DFT results

According to r²SCAN, orthorhombic ZnSrF₄ in Cmc2₁, #36 (fixed BaZnF₄ cell) has a computed smallest direct gap of 5.143 eV.

At the r²SCAN level, monoclinic Si₂GeP₄ in P2₁/m, #11 (uniaxially strained by +4.5% along [001]) shows a maximum first-shell Ge–neighbour separation r_max of 2.378 Å and a mean transverse strain ε_trans of -1.555 %.

According to r²SCAN, W2Ti2C3Si in P-3m1 (+2.4% shear strain between [11-20] and [1-100]) has a mean NN distance of 2.183 Å, a shortest Si nearest-neighbour distance of 2.574 Å and a maximum first-shell Si–neighbour separation r_max of 2.671 Å.

According to GGA-PBEsol, rhombohedral perovskite NbKO₃ has a computed smallest direct gap of 3.233 eV.

According to GGA-PBE, cubic perovskite PbRbBr₃ has a volume of 43 Å³ per atom.

According to vdW-DF-cx, trigonal HfVSSe₃ in P3m1, #156 (non-spin-polarized) (remark: doubtful: it includes the strain energy of another functional's geometry) has an energy relative to the solution obtained from ferromagnetic initial spins of 118.1 meV per V atom.

According to GGA-PBEsol, orthorhombic WMg in Cmmm, #65 (under biaxial strain of -2% in the (010) plane) has a minimum optical phonon frequency ω_min at the Γ point (imaginary modes negative) of 105.1 cm-1.

According to RPBE, monoclinic Al₂PAs in Pm, #6 has an effective mass of electrons of 0.32 m₀.

At the MACE-MPA-0 (machine-learned potential) level, an atomically thin sheet of NbSe₂ shows a formation enthalpy of -0.9 eV atom⁻¹.

According to DFT-LDA, trigonal ZnMgSe₂ in P3m1, #156 has an effective mass of electrons of 0.12 m₀.

According to GGA-PBEsol, orthorhombic In₅Ag₇ in Imm2, #44 (uniaxially strained by +0.8% along [100]) has a maximum first-shell Ag–neighbour separation r_max of 3.169 Å and a mean transverse strain ε_trans of -0.227 %.

According to GGA-PBEsol, tetragonal PbCsBr₂I in P4/mmm, #123 (under biaxial strain of +0.8% in the (100) plane) has a volume of 44 Å³ per atom.

At the PET-MAD-S 1.6+D3(BJ) (machine-learned potential) level, cubic PbGeSi₄N₈ in F4̄3m, #216 shows a minimum optical phonon frequency ω_min at the Γ point (imaginary modes negative) of 167.5 cm-1.

At the optB88-vdW level, orthorhombic HfSi in Cmmm, #65 shows a minimum optical phonon frequency ω_min at the Γ point (imaginary modes negative) of 98.03 cm-1.

According to GGA-PBEsol, perovskite NiCaH₃ has a near-Fermi-level density of states (DOS, window half-width ≈ 0.2 eV) of 0.172 states/eV per atom.

According to GGA-PBEsol, PtZnSeTe in P4/mmm (-2.4% uniaxial strain along [110]) has a volume of 20 Å³ per atom.

At the GGA-PBEsol level, tetragonal Sn₂InCuP₄ in I4̄, #82 shows a minimum optical phonon frequency ω_min at the Γ point (imaginary modes negative) of 73.22 cm-1.

According to GGA-PBE, vacancy-ordered double perovskite Rb₂SeBr₆ has a volume of 36 Å³ per atom.

At the GGA-PBE level, tetragonal YInCs₂BrCl₅ in I4mm, #107 shows a volume of 39 Å³ per atom.

According to PBE+SOC, hexagonal MoN in P6̄2m, #189 has a near-Fermi-level density of states (DOS, window half-width ≈ 0.2 eV) of 0.871 states/eV per atom.

According to PET-OMat-S (machine-learned potential), monoclinic Al₆WTi in C2/m, #12 has a formation enthalpy of -0.3 eV atom⁻¹.

According to PBE0@PBE, TaNbN2 in C2 has a computed VBM–CBM gap of 1.7 eV.

According to WC, tetragonal PbBi₂La in P4/mmm, #123 has a formation enthalpy of -0.6 eV atom⁻¹.

According to PET-OMat-S (machine-learned potential), LuCu6Al6 in Immm (+0.8% biaxial strain in the (001) plane) has an E(ε) − E(0) of 1.291 meV per atom and an average in-plane normal stress (+ tensile, − compressive) of 1.771 GPa.

According to optB86b-vdW, an atomically thin sheet of SnCl₅ has a near-Fermi-level density of states (DOS, window half-width ≈ 0.2 eV) of 0.758 states/eV per atom.

According to GGA-PBE, Cr3Si-type V₃Ge has a lattice parameter along the a axis of 4.764 Å, a density of 6.923 g/cm^3, a mean NN distance of 2.453 Å, a shortest Ge nearest-neighbour distance of 2.663 Å and a maximum first-shell Ge–neighbour separation r_max of 2.663 Å. Experiment gives it a = 4.775 Å (diffraction).

According to LDA+U, Li2FeO3 in Cmc21 has a total magnetic moment per atom of 0.0 Bohr magnetons per atom.

At the r²SCAN+D3(BJ)-ATM level, trigonal ReW₃S₅Se₃ in P3m1, #156 shows a total magnetic moment per atom of 0.1 Bohr magnetons per atom.

According to optB88-vdW, Pb2Bi2Te5 in P-3m1 has a formation enthalpy of -0.3 eV atom⁻¹. As measured, it has a formation enthalpy of -225 kJ/mol.

According to PBE+D3, orthorhombic In₂RbCsBrCl₅ in Imm2, #44 (fixed CsRbAl₂BrCl₅ cell) has a computed VBM–CBM gap of 0.4 eV.

At the SevenNet-0 (machine-learned potential) level, MgZnSi2O6 in R3 shows a formation enthalpy of -2.4 eV atom⁻¹.

At the PBE+D3(BJ) level, hexagonal VInP₂I₂ in P6̄m2, #187 shows a near-Fermi-level density of states (DOS, window half-width ≈ 0.2 eV) of 0.460 states/eV per atom.